Formula & Space group & System & measured & Method & Remark & Result \\
\hline
rhombohedral ordered MnS$_{0.5}$Te$_{0.5}$ & R$\bar{3}$m, no. 166 & uniaxially strained by +2.4% along [0001] & - & WC & doubtful & electronic DOS in a window of about ±0.2 eV centered on the Fermi energy 0.275 states/eV per atom \\
hexagonal AuGeLu & P6$_3$mc, no. 186 & uniaxially strained by -1% along [0001] & - & PBE & - & mean strain normal to the load axis 0.206 % \\
monoclinic AlInN$_6$Sc$_4$ & C2, no. 5 & - & - & LDA & doubtful: it includes the strain energy of another functional's geometry & formation energy per atom -1.78 eV/atom \\
orthorhombic ordered PbZr$_{0.5}$Ti$_{0.5}$O$_3$ & Pmm2, no. 25 & +0.5% (001) biaxial strain & - & SCAN & doubtful & conduction-band effective mass 0.50 m_e \\
monoclinic Fe$_2$NiPt & P2/m, no. 10 & uniaxially strained by +1.5% along [010] & - & PBEsol & - & electronic DOS in a window of about ±0.2 eV centered on the Fermi energy 0.934 states/eV per atom; DOS spin polarization near E$_F$ -60.23 %; largest atomic spin magnetic moment 2.811 μB \\
rhombohedral Fe$_3$O$_6$Se & R3, no. 146 & in the Fe$_3$SO$_6$ lattice & - & r2SCAN & - & theoretical band-gap energy 0.00 eV \\
tetragonal ZnSiP$_2$ (zinc silicon phosphide) & I$\bar{4}$2d, no. 122 & in the ZnGeP$_2$ lattice & unstrained ZnSiP2 (I-42d): bulk modulus 97.5 GPa (powder) & r2SCAN & - & bulk modulus B$_0$ 74 GPa \\
orthorhombic ordered Sn$_{0.5}$Si$_{0.5}$O$_2$ & Cmmm, no. 65 & in the TiSiO$_4$ lattice & - & GW (G₀W₀@PBE) & - & theoretical band-gap energy 5.46 eV \\
trigonal C$_2$SiTi & P3m1, no. 156 & +2.4% (0001) biaxial strain & - & GLLB-SC & doubtful & hole effective mass (harmonic mean over directions) 0.589 m_e \\
tetragonal NiZr & P4/mmm, no. 123 & 7.5 GPa & NiZr (Cmcm) at ambient pressure: volume 16.65 Å³/atom (diffraction) & PBEsol & - & volume 15.2 Å³ per atom \\
α-caesium lead iodide & Pm$\bar{3}$m, no. 221 & - & CsPbI3 (Pnma): volume 47.46 Å³/atom (295 K, diffraction) & AM05 & - & volume 50.9 Å³ per atom \\
tetragonal HfO$_6$SnSr$_2$ & P4/mmm, no. 123 & - & - & PW91 & - & volume 14.2 Å³ per atom \\
triclinic NaMnO$_2$ (sodium manganese dioxide) & P$\bar{1}$, no. 2 & uniaxially strained by +0.5% along [001] & - & PBE+U & - & magnetic moment per atom 0.00 μB per atom \\
LiLaF4 & P-6m2 & - & - & SevenNet-0 (machine-learned potential) & - & formation energy per atom -3.46 eV/atom \\
cubic AuCoCu$_2$ & F$\bar{4}$3m, no. 216 & - & - & rVV10 & - & electronic DOS in a window of about ±0.2 eV centered on the Fermi energy 1.553 states/eV per atom; average v$_F$ 1.642 10⁵ m/s; DOS spin polarization near E$_F$ -78.63 %; largest atomic spin magnetic moment 1.596 μB \\
ZrVSe4 & Pc & - & - & r2SCAN & - & electronic DOS in a window of about ±0.4 eV centered on the Fermi energy 0.289 states/eV per atom; DOS spin polarization near E$_F$ 63.90 %; largest atomic spin magnetic moment 1.411 μB \\
trigonal ordered Mg$_{0.25}$Cd$_{0.5}$Zn$_{0.25}$Se & P3m1, no. 156 & - & - & PBEsol & - & formation energy per atom -0.73 eV/atom \\
Bi$_2$PbTe$_4$ & - & 2D sheet & - & HSEsol & - & theoretical band-gap energy 1.35 eV \\
rhombohedral BaMnO$_3$ (barium manganite) & R3m, no. 160 & +4.5% (0001) biaxial strain, out-of-plane dimension fixed & - & HSE06 & - & theoretical band-gap energy 3.02 eV \\
SrTiO3 & R3m & - & - & WC & doubtful & hole effective mass (harmonic mean over directions) 1.200 m_e \\
NbS$_4$Sn & - & 2D sheet, uniaxial ΔL/L$_0$ = +0.75% along the in-plane direction orthogonal to a shortest lattice vector & - & RPBE & - & electronic DOS in a window of about ±0.2 eV centered on the Fermi energy 0.451 states/eV per atom \\
spinel zinc manganite & - & uniaxially strained by -1.2% along [001] & - & PBEsol & not the ground state & mean strain normal to the load axis 0.346 % \\
hexagonal CuNi & P$\bar{6}$m2, no. 187 & - & - & PW91 & doubtful & magnetic moment per atom 0.07 μB per atom \\
trigonal S (sulphur) & P3$_2$21, no. 154 & 3 GPa & - & PBE+D3(BJ) & - & hole effective mass (harmonic mean over directions) 0.527 m_e \\